DFT results

BaMg2FeH6 (P-3m1, trigonal) by r2SCAN → calculated density 3.34 g/cm³, energy of cohesion 2.66 eV/atom
half-Heusler YAuPb by PBE → volume 26.8 Å3/atom; vs experiment: volume 25.39 Å³/atom (diffraction)
TmMn2Ge (Cmcm, orthorhombic) by r2SCAN → formation energy -0.51 eV/atom
PaSi2 (P6/mmm) by r2SCAN → net magnetization 0.00 μB per atom
Rb8Pd3Sb8 (C2/m, monoclinic) by PBEsol → calculated density 4.85 g/cm³
Ni3O4 (Cmmm, orthorhombic) by r2SCANh → theoretical band-gap energy 1.76 eV
LiAuAl2 (Fm-3m, cubic) by r2SCAN → compression modulus 96 GPa
K2NaAlP2 (Ibam, orthorhombic) by HSEsol → volume 24.6 Å3/atom
Ba4Cu2HgZnO8 (I4/mmm, tetragonal) by r2SCAN → formation energy -1.82 eV/atom
YTi2Ga4 (I4/mmm, tetragonal) by PBE → formation energy -0.55 eV/atom
TmRe (Pm-3m) by r2SCAN (remark: 4f moments left out) → largest atomic magnetic moment 1.01 μB, volume magnetization μ0M 0.36 T, Fermi-level spin polarization magnitude 45 %, energetic preference for ferromagnetism over the lowest-lying alternative ordering 13.7 meV per magnetic atom
Ti2ON (I41/amd) by r2SCAN → compression modulus 240 GPa